At the PET-OMat-S (machine-learned potential) level, Cu1 Ti1 W1 in P4/nmm, no. 129 shows a volume per atom of 14.8 A^3/atom.

At the r²SCAN level, Ca1 Ge2 Se4 Sr1 in P2/m, no. 10 (biaxially strained by +2.4% in the (001) plane) shows a maximum distance from Ca to its first-shell neighbors of 3.014 Å and a strain along the (001) plane normal of -2.084 %.

At the PET-OMAD-S (machine-learned potential) level, Au1 Sn2 in I4/mcm, no. 140 (remark: without LO-TO splitting) shows a maximum zone-center phonon frequency (no LO-TO splitting) of 136 cm⁻¹.

According to PBEsol, O2 Sr1 in Immm, no. 71 (ε_[100] = +1%, uniaxial) (remark: without LO-TO splitting) has a maximum zone-center phonon frequency (no LO-TO splitting) of 888 cm⁻¹. Measurements on unstrained O2 Sr1 (I4/mmm) find a highest zone-centre phonon of 865 cm⁻¹ (powder, Raman).

At the PBEsol level, Be1 Cd1 S4 Zn2 in Cm, no. 8 shows a S-wave velocity of the polycrystalline material of 2.792 km/s and a Debye temperature from elastic constants of 348.0 K.

At the SevenNet-l3i5 (machine-learned potential) level, In2 Ni1 Zr6 in P6̄2m, no. 189 shows an isotropic shear modulus μ (Hill approximation) of 23.47 GPa, a Young's modulus E in the Hill approximation of 65.00 GPa, a second-order elastic constant C11 of 122.2 GPa, a second-order elastic constant C12 of 83.82 GPa, a second-order elastic constant C13 of 79.31 GPa and a second-order elastic constant C33 of 115.0 GPa.

At the r²SCAN level, C4 Cd1 Hg1 N4 S4 in I4̄, no. 82 (ε_[100] = -1.5%, uniaxial) (remark: doubtful: two programs disagree under PBEsol) shows a unit cell dimension c of 4.280 Å. In the lab, unstrained C4 Cd1 Hg1 N4 S4 (I-4) shows a = 11.46, c = 4.21 Å.

At the MACE-MPA-0 (machine-learned potential) level, Co1 Fe1 Si1 Ti1 in F4̄3m, no. 216 (biaxially strained by +1.5% in the (001) plane) (remark: without LO-TO splitting) shows a maximum zone-center phonon frequency (no LO-TO splitting) of 349 cm⁻¹.

According to HSE06+D3(BJ), S4 Se2 Sn2 Zr1 in P3m1, no. 156 (ε_[112̄0] = -1.5%, uniaxial) has a computed E_g^dir of 1.687 eV, a strain energy per atom of 2.100 meV per atom and a σ_uniaxial (tensile > 0) of -2.031 GPa.

According to BEEF-vdW, Al1 Cu1 in Pm3̄m, no. 221 (+2.4% biaxial (001) strain at constant perpendicular cell length) (remark: doubtful) has a strain energy per atom of 7.963 meV per atom.

According to r²SCAN, Cs1 F5 Pb2 in I4/mmm, no. 139 (ε_[100] = +1.6%, uniaxial) has a volume per atom of 19.5 A^3/atom.

At the r2SCANh level, Sr1 Te1 in P6₃/mmc, no. 194 (remark: doubtful: it includes the strain energy of another functional's geometry) shows an E − E_rocksalt of 63.72 meV per atom.